Simulation summary

MgCoO₂ [#160] was studied in LAK (remark: not the ground state), where its magnetic moment equals 0.8 μB/atom.

KLaHf₂O₆ [#225] (under 6 GPa pressure) was studied in MACE-MPA-0 (machine-learned potential), where its volume equals 14 Å³/atom.

Within PBE+U, Cs₃FeNi₂F₉ [#194] is found to have a magnetic moment of 0.0 μB/atom.

LiLa2ZnTl2 [P-6m2] was studied in PBE, where its volume equals 27 Å³/atom.

Li₂TaNbO₆ [#148] (under uniaxial strain of +1.5% in the [0001] direction) was studied in MACE-MPA-0+D3(BJ) (machine-learned potential), where its volume equals 11 Å³/atom.

SnMgS2 [P4mm] was studied in vdW-DF-cx, where its volume equals 24 Å³/atom.

Within PBEsol, rutile ZnF₂ is found to have a calculated smallest direct gap of 3.354 eV. Experiment gives it a band gap of 7.0 eV.

Within PBEsol, Mg₃P₂ [#224] (remark: without LO-TO splitting) is found to have a highest zone-center phonon of 383 cm-1.

Within PBEsol, SnC [#186] (under 4 GPa pressure) is found to have a lattice constant a of 3.523 Å, a lattice constant c of 11.52 Å, a density of 7.009 g/cm³, a mean distance to the nearest neighbour of 2.158 Å, a shortest distance from C to its first shell of neighbours of 2.157 Å and a longest distance from C to its first shell of neighbours of 2.164 Å.

Within PW91, PdNi₇Si₈ [#8] is found to have a density of states within about 0.4 eV of the Fermi level of 0.275 states/eV per atom.

An atomically thin sheet of WMoS₄ was studied in PBEsol, where its electron affinity equals 4.0 eV.

TaNbMoP₃ [#156] (biaxially strained by +2% in the (0001) plane) was studied in PBE, where its density of states within about 0.2 eV of the Fermi level equals 0.365 states/eV per atom.

Within vdW-DF-C09, Ba₃LaTaAl₃O₁₂ [#38] is found to have a density of states within about 0.4 eV of the Fermi level of 0.273 states/eV per atom.

Within PBE, CdHgIn₂Al₂O₈ [#6] (biaxially strained by -2.4% in the (001) plane) is found to have a longest distance from In to its first shell of neighbours of 2.228 Å and a strain normal to the (001) plane of 2.003 %.

Within PBEsol, Fe3Co2Ni [P-3m1] (+2.25% biaxial strain in the (0001) plane) is found to have a magnetic moment of 2.0 μB/atom.

VSSe [#187] was studied in LDA (VWN), where its density of states within about 0.2 eV of the Fermi level equals 0.998 states/eV per atom, its spin polarisation near the Fermi level equals -4.25 % and its largest spin moment on one atom equals 0.168 μB.

GaAl₆As₅Sb₂ [#160] (biaxially strained by +1.6% in the (0001) plane) was studied in PBEsol, where its lattice constant a equals 4.180 Å, its lattice constant c equals 70.02 Å, its density equals 3.996 g/cm³, its mean distance to the nearest neighbour equals 2.494 Å, its shortest distance from Al to its first shell of neighbours equals 2.462 Å and its longest distance from Al to its first shell of neighbours equals 2.659 Å.

WN [P63mc] (-2.4% biaxial strain in the (10-10) plane) was studied in PBEsol, where its density of states within about 0.2 eV of the Fermi level equals 0.620 states/eV per atom, its mean Fermi velocity equals 4.072 10⁵ m/s, its energy relative to the unstrained cell equals 19.67 meV/atom and its mean in-plane stress, positive in tension equals -10.75 GPa.

Hf₄WSi₅ [#166] (under 6 GPa pressure) was studied in r2SCAN, where its volume equals 18 Å³/atom.

Within PBEsol, RhCo₃ [#187] (under 5 GPa pressure) is found to have a magnetic moment of 0.0 μB/atom.

Chevrel-phase Mo₆TlSe₈ was studied in r2SCAN, where its formation energy equals -0.6 eV/atom.

Within PBEsol, rock-salt ScN is found to have a volume of 11 Å³/atom. In experiments on it, the volume is 11.39 Å³/atom (diffraction).

Within PBE, Cd₂AsCl [#156] is found to have a lowest optical phonon at the zone centre (negative if imaginary) of 30.66 cm⁻¹.

Within PBEsol, Ni2GeSi [Pmc21] (-1.5% uniaxial strain along [100]) is found to have a lattice constant a of 3.336 Å, a lattice constant b of 5.683 Å, a lattice constant c of 5.251 Å, a density of 7.275 g/cm³, a mean distance to the nearest neighbour of 2.292 Å and a shortest distance from Ge to its first shell of neighbours of 2.316 Å.

Within SevenNet-0 (machine-learned potential), Cd₂SSe [#187] (biaxially strained by -1.2% in the (0001) plane) is found to have a volume of 22 Å³/atom.

Within SevenNet-0 (machine-learned potential), SrCaMn2Bi4 [P4mm] (remark: not the ground state) is found to have a formation energy of -0.3 eV/atom.

A sheet of FeSe (-1% uniaxial strain along a shortest lattice vector) was studied in PW91 (remark: doubtful), where its density of states within about 0.2 eV of the Fermi level equals 0.720 states/eV per atom.

Within r2SCAN+D3(BJ), BiSbS₃ [#8] is found to have a formation energy of -0.4 eV/atom.

Within rev-vdW-DF2, Sn3SeO6 [P-1] (+1.6% biaxial strain in the (001) plane) (remark: doubtful) is found to have a hole mass (harmonic mean over directions) of 2.508 m_e.

Within HSE06@PBE, TaNb₂AsO₁₀ [#6] (under 12 GPa pressure) is found to have a calculated band gap of 2.1 eV.

LiAuSe [#194] was studied in PBEsol, where its mean distance to the nearest neighbour equals 2.701 Å, its lattice constant a equals 4.353 Å and its mean distance from the Se site to its 3 nearest neighbours equals 2.513 Å.

Zr₂Ti₂CrN₅ [#71] was studied in WC, where its density of states within about 0.2 eV of the Fermi level equals 0.393 states/eV per atom, its spin polarisation near the Fermi level equals 3.33 % and its largest spin moment on one atom equals 2.395 μB.